* ordered NiSi<sub>0.25</sub>Ge<sub>0.75</sub> [Pm], (010) biaxial strain, ε = +3%: DFT-PBE volume 14 Å³/atom
* Mo: DFT-PBE volume 16 Å³/atom; vs experimental value: volume = 15.58 Å³/atom (diffraction)